DFT results

PtZrP₂Br₂ (Pm)
functional: vdW-DF-cx
remark: doubtful: it includes the strain energy of another functional's geometry
energy of formation: -0.81 eV/atom

InAu₂ (P6₃/mmc)
functional: PBEsol
energy of formation: -0.11 eV/atom

zirconium mononitride (ZrN) (F4̄3m)
functional: LDA
energy of formation: -1.74 eV/atom
lab value: ZrN (Fm-3m): formation enthalpy -87 kcal/mol (298 K)

Ga₄Ni₄Ca₃ (I4̄3m)
functional: PBE
energy of formation: -0.49 eV/atom

B2 titanium aluminide
functional: PBEsol
energy of formation: -0.27 eV/atom
lab value: TiAl (P4/mmm): formation enthalpy -72.7 kJ/mol, or -0.377 eV per atom

Ta₂ScRb₂O₈ (P4/mmm)
functional: PBE
energy of formation: -2.32 eV/atom

PdCoSi₂ (P2₁)
functional: PBE
remark: doubtful: it includes the strain energy of another functional's geometry
energy of formation: -0.38 eV/atom

AsSbSe₂Te (R3m)
functional: r2SCAN+rVV10
remark: doubtful: it includes the strain energy of another functional's geometry
energy of formation: -0.09 eV/atom